{"compound": "Sr2P2O7", "space_group": "C2/m", "system": "+3.38% shear strain between [001] and [010]", "method": "HSE06", "theoretical smallest direct gap [eV]": 7.008}
{"compound": "Ag₄Ta₂AsPO₁₂", "space_group": "P1", "method": "GGA-PBEsol", "Hill-averaged shear modulus G_H [GPa]": 23.09, "Hill-averaged Young's modulus [GPa]": 62.08, "highest zone-center phonon frequency of the computed cell [cm-1]": 1025, "enthalpy of mixing ΔH_mix from the P-1 end members Ag₂TaAsO₆ and Ag₂TaPO₆ [meV/atom]": 2.508, "Poisson's ratio from the Hill-averaged bulk and shear moduli": 0.344, "polycrystalline longitudinal sound velocity [km/s]": 3.873}
{"compound": "ZrNb₂Te₆", "space_group": "P-31m", "method": "HISS", "theoretical band gap [eV]": 0.00}
{"compound": "HfZrCr₂Mo₂", "space_group": "Imm2", "method": "GGA-PBEsol", "polycrystalline longitudinal sound velocity [km/s]": 5.440, "transverse wave speed c_T in a polycrystalline solid [km/s]": 2.576, "θ_D from elastic constants [K]": 341.8}
{"compound": "KTlAg4Nb2S8", "space_group": "Pm", "method": "vdW-DF-C09", "theoretical smallest direct gap [eV]": 1.829}
{"compound": "Ca₅Pd", "space_group": "P-62m", "method": "revTPSS", "electronic density of states near the Fermi level (within about 0.2 eV) [states/eV per atom]": 0.835}
{"compound": "1T-hafnium(IV) selenide", "system": "-2% strain applied along the [0001] axis", "method": "sX-LDA", "theoretical band gap [eV]": 0.63, "experimental value": "HfSe2 (P-3m1): band gap = 1.13 eV (n-type)"}
{"compound": "NaAsS2", "space_group": "R-3m", "method": "r2SCANh", "theoretical band gap [eV]": 1.83, "experimental value": "NaAsS2 (P21/c): band gap = 2.23 eV"}